| Crystal | Symmetry | System | Functional | Remark | Result | experiment |
|---|---|---|---|---|---|---|
| In2GaAlSb3P | P1 | - | HSE06 | - | theoretical energy band gap 0.9 eV | - |
| MoRuNi2 | C2/m | - | PBEsol | - | cell volume per atom 12 A^3/atom | - |
| CaMgO2 | Pmmn | - | r2SCAN+D3(BJ)-ATM | - | cell volume per atom 11 A^3/atom | - |
| ilmenite CdSnO3 | R-3 | +2.4% biaxial strain in the (10-10) plane, other dimensions held | PBEsol | - | lowest q = 0 optical phonon frequency ν_opt (minus sign if imaginary) 90.04 cm-1 | - |
| InGa2AlO6 | R-3 | at 10 GPa | HSE06 | - | theoretical minimum direct band gap 4.951 eV | - |
| RbNaTiO3 | Cmcm | - | PBEsol | doubtful | hole effective mass (harmonic mean over directions) 2.229 m₀ | - |
| Na2TlBiIBr5 | P1 | - | HSE06 | - | theoretical energy band gap 3.4 eV | - |
| LaZnSi | P63/mmc | - | PET-OMat-S (machine-learned potential) | - | lowest q = 0 optical phonon frequency ν_opt (minus sign if imaginary) 87.17 cm-1 | - |
| AlBN2 | Cm | +0.75% biaxial strain in the (001) plane | r2SCAN+rVV10 | - | lowest q = 0 optical phonon frequency ν_opt (minus sign if imaginary) 251.3 cm-1; κl,avg (300 K) 207.0 W/mK; average lattice thermal conductivity of the isotopically pure crystal at room temperature 213.9 W/mK | - |
| B3PAsSb | P3m1 | -1.5% biaxial strain in the (0001) plane | r2SCAN0 | - | theoretical minimum direct band gap 3.275 eV | - |
| Mg2GaBiO6 | R3 | - | SevenNet-0 (machine-learned potential) | - | lowest q = 0 optical phonon frequency ν_opt (minus sign if imaginary) 154.7 cm-1 | - |
| CoPdAg2In | P3m1 | +0.8% biaxial strain in the (0001) plane | TASK | - | net magnetization 0.4 Bohr magnetons per atom | - |
| hexagonal Li3Sb | - | - | HSE06 | - | theoretical minimum direct band gap 2.530 eV | Li3Sb (Fm-3m): smallest direct gap = 3.1 eV (film, optical) |
| Cd5SSe4 | R3m | - | Stillinger-Weber (force field) | - | C44 30.58 GPa; Poisson's ratio from the Hill-averaged bulk and shear moduli 0.250; longitudinal sound velocity vl (polycrystalline) 4.213 km s⁻¹; isotropic aggregate VS 2.432 km s⁻¹; Debye temperature derived from elastic moduli 267.7 K | - |
| Sc2NiGa3 | P3m1 | - | MACE-MPA-0 (machine-learned potential) | - | incompressibility 83 GPa | - |
| SnSi5C6 | P3m1 | - | r2SCAN | - | incompressibility 206 GPa | - |
| Cs4CuBr3 | Cmmm | - | vdW-DF2 | - | conduction-band effective mass 0.61 m₀ | - |
| Au3InSb | P-6m2 | - | vdW-DF3-opt1 | - | cell volume per atom 22 A^3/atom | - |
| BaPbF6 | R-3 | +6.75% shear strain between [1-100] and [0001] | PBEsol | - | lowest q = 0 optical phonon frequency ν_opt (minus sign if imaginary) 73.98 cm-1; ⟨ε∞⟩ 2.781; polarization-averaged long-wavelength refractive index 1.668 | - |
| BaSr3O4 | Pm-3m | - | HSE06 | without LO-TO splitting | highest optical phonon frequency at Γ 303 cm-1 | - |
| La3Y3Au4Zn2 | I4/mmm | - | r2SCAN+SOC | - | cell volume per atom 25 A^3/atom | - |
| CaGaAlSe2S2 | P21 | - | HSE06 | - | hole effective mass (harmonic mean over directions) 1.281 m₀; mixing energy relative to CaGaAlS4 and CaGaAlSe4 in the Cmcm structure 6.478 meV/atom | - |
| Ca6ZrS8 | Fm-3m | - | PBEsol | - | incompressibility 55 GPa | - |
| Au2AgPdIn2 | P-4m2 | - | PBEsol | - | heat of formation -0.1 eV atom⁻¹ | - |